compound	space group	system	method	remark	result	expt.
ordered Sr0.5Ca1.5RuGa	Cm, no. 8	sheared by +2.25% between the [010] and [100] axes	r2SCAN+SOC	-	N(E) within ~0.4 eV of EF 0.640 states/eV per atom	-
SiC2N4	Pn-3m, no. 224	+2% equibiaxial strain in (001)	DSH	doubtful: the step to a band edge, which was taken from another method's bands, may not hold here	theoretical direct band gap 7.482 eV	-
intermetallic MgScIr4	F-43m, no. 216	+0.5% strain applied along the [111] axis	r²SCAN	-	unit cell dimension a 7.342 Å; mass density 14.07 g/cm3; mean nearest-neighbor separation 2.739 Å; shortest bond length from Ir to its first coordination sphere 2.587 Å; maximum distance from Ir to its first-shell neighbors 2.605 Å; mean transverse strain ε_trans -0.141 %	-
cobalt copper selenide (Co4CuSe8)	F-43m, no. 216	+1% equibiaxial strain in (111)	PBEsol	-	N(E) within ~0.4 eV of EF 0.550 states/eV per atom; E(ε) − E(0) 0.879 meV per atom; mean biaxial stress (tension positive) 0.921 GPa	-
sodium tantalum oxide (NaTaO2)	P6_3/mmc, no. 194	-	PBEsol	-	mass density 9.048 g/cm3; mean nearest-neighbor separation 2.188 Å; unit cell dimension a 2.939 Å; lattice constant c 11.58 Å; average distance from the Na site to its 6 nearest neighbors 2.323 Å	-
huanzalaite (MgWO4)	-	uniaxially strained by +1.5% along [100], zero transverse strain	PBE0@PBE	-	theoretical energy gap 5.83 eV	unstrained MgWO4 (wolframite, monoclinic, P2/c): band gap 4.06 eV
intermetallic Zr2Ir2SnAl	P-6m2, no. 187	in the unit cell of Zr2Ir2GaAl	HSE03	-	N(E) within ~0.2 eV of EF 0.511 states/eV per atom	-
Ba2MgAs2	Ibam	-	HSE06	-	theoretical direct band gap 1.309 eV	-